Calculated properties

DFT (LDA) run on CoNi2 [I4/mmm], +1% biaxial (001) strain at constant perpendicular cell length finished: magnetic moment = 1.0 μB per atom
DFT-HSE06 run on AcLuSe3 [Cmcm] finished: calculated band gap = 1.4 eV
optB88-vdW run on FrIn2Cl3 [I4/mmm] finished: calculated band gap = 2.4 eV
DFT (LDA) run on CaAuLi [Imm2], at 6 GPa finished: lowest optical phonon at the zone centre (negative if imaginary) = 58.86 cm⁻¹
PBEsol+D3 run on MgZn2O3 [Immm] (remark: doubtful: it relaxed to a cell whose proportions differ from the given one's by over 8%) finished: formation energy = -1.7 eV per atom
PET-OMat-S (machine-learned potential) run on sodium disulfide [Cmce] (remark: doubtful: it relaxed to a cell whose proportions differ from the given one's by over 8%) finished: volume = 24 Å³ per atom; vs experimental value: NaS (R-3m): volume = 26.23 Å³/atom (diffraction)
r2SCAN+D3(BJ) run on CuCN [P6mm], on the lattice of AuCN finished: calculated smallest direct gap = 1.864 eV
DFT-HSE06 run on Pb5Si2C [Cmm2] finished: volume = 27 Å³ per atom
PBEsol+SOC run on VNi [Pm-3m] finished: density of states within about 0.2 eV of the Fermi level = 1.708 states/eV per atom, largest spin moment on one atom = 0.749 μB, largest orbital moment on one atom, in size = 0.014 μB
BEEF-vdW run on CuAl [Cmme], on the lattice of AgAl (remark: doubtful) finished: density of states within about 0.2 eV of the Fermi level = 0.367 states/eV per atom
DFT-PBEsol run on Cu2GaBS4 [I-4], uniaxial strain ∥ [100]: +4.5%, transverse dimensions constant finished: lowest optical phonon at the zone centre (negative if imaginary) = 82.13 cm⁻¹
BLYP run on TiTaNbC3 [P-3m1] finished: formation energy = -0.8 eV per atom
HSE06+D3(BJ) run on Pt3SSe2Te3 [P3m1] finished: formation energy = -0.4 eV per atom
SevenNet-0 (machine-learned potential) run on IGZO [R3m], ε_biax = -1% in the (0001) plane finished: volume = 12 Å³ per atom
DFT-HSE06 run on TlBiF4 [R-3m] finished: calculated smallest direct gap = 5.060 eV
DFT-r2SCAN run on CaRh3SnGe [P-6m2] (remark: without LO-TO splitting) finished: highest zone-center phonon = 267 cm⁻¹